DFT results

[HISS] ZnGaGeN₃ (C222): theoretical band gap by HISS = 3.56 eV, theoretical excess of the least direct gap over the band gap by HISS = 0.00 eV [measured: ZnGaGeN3 (alloy, P63mc): band gap 3.03 eV (diffuse reflectance)]
[HISS] dimorphite (tetraarsenic trisulfide): theoretical band gap by HISS = 3.06 eV, theoretical excess of the least direct gap over the band gap by HISS = 0.00 eV
[HISS] orthorhombic perovskite lanthanum indium oxide: theoretical band gap by HISS = 5.19 eV, theoretical excess of the least direct gap over the band gap by HISS = 0.00 eV
[HISS] GaAsO4 (I41md): theoretical band gap by HISS = 3.45 eV, theoretical excess of the least direct gap over the band gap by HISS = 0.00 eV
[HISS] GaSi2PO2N4 (P1): theoretical band gap by HISS = 7.03 eV, theoretical excess of the least direct gap over the band gap by HISS = 0.01 eV
[HISS] Be₄GaO₄N (Imm2): theoretical band gap by HISS = 5.11 eV, theoretical excess of the least direct gap over the band gap by HISS = 0.46 eV